Computed values

Q: What does PET-OMat-S (machine-learned potential) give for K2WCl6 [Fm-3m] (at 1 GPa)?
A: The volume is 26.6 Å³ per atom.

Task: estimate the PBEsol result for InGaNAs [R3m, #160].
Answer: volume 18.7 Å³ per atom

Task: estimate the WC result for Co6ZrSiGe5 [P6mm] (at 10 GPa).
Answer: density of states within about 0.4 eV of the Fermi level 0.642 states/eV per atom

Task: estimate the revPBE result for tetragonal barium titanium oxide [P4mm, #99] ((100)-plane biaxial strain: -1.5%).
Answer: computed smallest direct gap 2.213 eV
In experiments on unstrained BaTiO3 (tetragonal, P4mm), the smallest direct gap is 3.13 eV (single crystal, 298 K, from k^2 extrapolation, optical absorption edge).

Task: estimate the PBEsol result for an atomically thin sheet of WSeTe (isotropic in-plane strain of -1.2%).
Answer: energy relative to the unstrained cell 4.052 meV/atom and mean in-plane stress, positive in tension -1.589 N/m

Task: estimate the PBEsol result for In7NP3As3 [Imm2, #44] ((001)-plane biaxial strain: +1.5%, cell clamped out of plane).
Answer: mean distance to the nearest neighbour 2.531 Å, shortest distance from As to its first shell of neighbours 2.622 Å and longest distance from As to its first shell of neighbours 2.632 Å

Task: estimate the PBEsol result for MgZn5STe5 [P3m1] (on the lattice of CdZn5STe5).
Answer: elastic constant C33 96.87 GPa, elastic constant C44 15.61 GPa, Poisson's ratio (Hill average) 0.318, longitudinal speed of sound in a polycrystal 3.807 km/s, transverse speed of sound in a polycrystal 1.967 km/s and elastic Debye temperature 217.6 K

Q: What does PBEsol give for barium strontium ruthenium oxide (BaSrRu2O6) [Amm2, #38] (under uniaxial strain of +0.8% in the [100] direction)?
A: The lattice constant a is 7.520 Å, the lattice constant b is 3.244 Å, the lattice constant c is 10.28 Å, the density is 6.927 g/cm³, the mean distance to the nearest neighbour is 2.112 Å and the shortest distance from Sr to its first shell of neighbours is 2.531 Å.

Q: What does r2SCAN give for ZnHgSTe [P4/mmm]?
A: The density of states within about 0.2 eV of the Fermi level is 0.303 states/eV per atom and the mean Fermi velocity is 7.893 10⁵ m/s.

Q: What does r2SCAN+D3(BJ) give for Mo3ReS4Se4 [Pm] (+1.2% biaxial strain in the (001) plane)?
A: The volume is 19.4 Å³ per atom.

Task: estimate the LDA (VWN) result for germanium(II) sulfide [Cmcm, #63].
Answer: computed smallest direct gap 0.844 eV
Measurements on GeS (Pnma) find a smallest direct gap of 1.59 eV (single crystal, 295 K, photoreflectance).

Q: What does GFN1-xTB (tight binding) give for ordered Ga1.5Al0.5O3 [Cm, #8]?
A: The volume is 11.1 Å³ per atom.

Task: estimate the SevenNet-l3i5 (machine-learned potential) result for the Al-Re compound Al2Re [P-3m1, #164].
Answer: elastic constant C11 317.9 GPa, elastic constant C12 251.1 GPa, elastic constant C13 146.4 GPa, elastic constant C33 472.5 GPa and elastic constant C44 42.00 GPa

Task: estimate the rSCAN result for a sheet of BiSbSeTe2.
Answer: hole mass (harmonic mean over directions) 0.312 m_e

Q: What does PBEsol give for CABB [Fm-3m, #225] (under uniaxial strain of -1.5% in the [111] direction)?
A: The static permittivity is 15.0.

Q: What does PBEsol give for κ-Fe3AlC ((110)-plane biaxial strain: -0.75%) (remark: doubtful)?
A: The net moment is 0.34 μB per atom.

Q: What does PBEsol give for ordered KCl0.8I0.2 [R-3m, #166] (at a pressure of 4 GPa)?
A: The lowest optical phonon at the zone centre (negative if imaginary) is 52.89 cm⁻¹, the mean electronic relative permittivity is 2.751, the long-wavelength refractive index (mean over directions) is 1.659 and the birefringence (extraordinary less ordinary index) is -0.019.

Task: estimate the SevenNet-0 (machine-learned potential) result for the Mn-Pt-Ag-Pb compound MnPtAgPb [P-43m, #215].
Answer: highest zone-centre vibration of the computed cell 152.8 cm⁻¹ and energy relative to the F-43m order 10.74 meV/atom

Task: estimate the PBE+D3(BJ) result for tantalum tungsten molybdenum selenide (TaWMo2Se8) [Pmm2, #25].
Answer: density of states within about 0.4 eV of the Fermi level 0.255 states/eV per atom

Task: estimate the PBEsol result for titanium niobium vanadium nitride (TiNb4VN6) [Pmm2, #25] (at a pressure of 12 GPa).
Answer: computed band gap 0.00 eV

Task: estimate the GW (G₀W₀@PBE) result for beryllium cadmium oxide (Be3CdO4) [Pm, #6] (lattice parameters set to Be3ZnO4 values).
Answer: computed smallest direct gap 4.477 eV

Task: estimate the PET-OMat-S (machine-learned potential) result for delta-tungsten monocarbide ((0001)-plane biaxial strain: +1%, cell clamped out of plane) (remark: without LO-TO splitting).
Answer: top optical phonon 597 cm⁻¹

Task: estimate the LDA result for lanthanum yttrium gallium oxide (LaYGa2O6) [P4/mmm, #123].
Answer: mean electron mass 0.56 electron masses

Q: What does r2SCAN give for barium magnesium chromium oxide (Ba3MgCrO6) [C2/c, #15]?
A: The largest spin moment on one atom is 2.020 μB.